Calculated properties

formula & space group & case & experiment & functional & remark & average volume per atom [Å3/atom] \\
\hline
Sn2PbSi & P3m1, trigonal & at 3 GPa & - & PET-MAD-S 1.6 (machine-learned potential) & - & 30.9 \\
RuIr4 & R-3m, rhombohedral & - & - & SevenNet-l3i5 (machine-learned potential) & - & 14.4 \\
Si2CGe & Fmm2, orthorhombic & - & - & DFT-HSE06 & - & 16.3 \\
SiGeO4 & I-4, tetragonal & 1 + 1 superlattice & - & rigid-ion Morse (force field) & doubtful & 18.9 \\
Sc3Ru2Tl & P4/mmm, tetragonal & - & - & DFT-PBEsol & - & 18.0 \\
Ba2CaTe3 & P-3m1, trigonal & - & - & DFT (LDA) & - & 36.9 \\
ZnIn4N4S & R3m, rhombohedral & -2% biaxial strain in the (0001) plane & - & r²SCAN+SOC & - & 15.9 \\
Nb4InZnC2 & P-6m2, hexagonal & - & - & DFT-PBEsol & - & 14.9 \\
Al5PBi2Sb2 & R3m, rhombohedral & - & - & HSE12s & - & 28.3 \\
B7P2Bi3Sb2 & R3m & at 2.5 GPa & - & DFT-HSE06 & - & 16.6 \\
Mg3PtAu2 & P4/mmm, tetragonal & - & - & MACE-MPA-0 (machine-learned potential) & - & 17.2 \\
BAl3P3As & Pmm2 & - & - & GFN1-xTB (tight binding) & - & 19.0 \\
YCoNiB2 & I-4m2, tetragonal & - & - & AM05 & - & 11.2 \\
AuIn2 & Fm-3m & -0.75% uniaxial strain along [110] & unstrained AuIn2 (Fm-3m): volume = 22.91 Å³/atom (diffraction) & optB88-vdW & - & 25.3 \\
spinel CdGa2O4 & Fd-3m, cubic & - & - & r²SCAN+D3(BJ) & - & 11.3 \\
Ti2PdAgAl2 & P-6m2, hexagonal & - & - & PET-OMAD-S (machine-learned potential) & - & 15.5 \\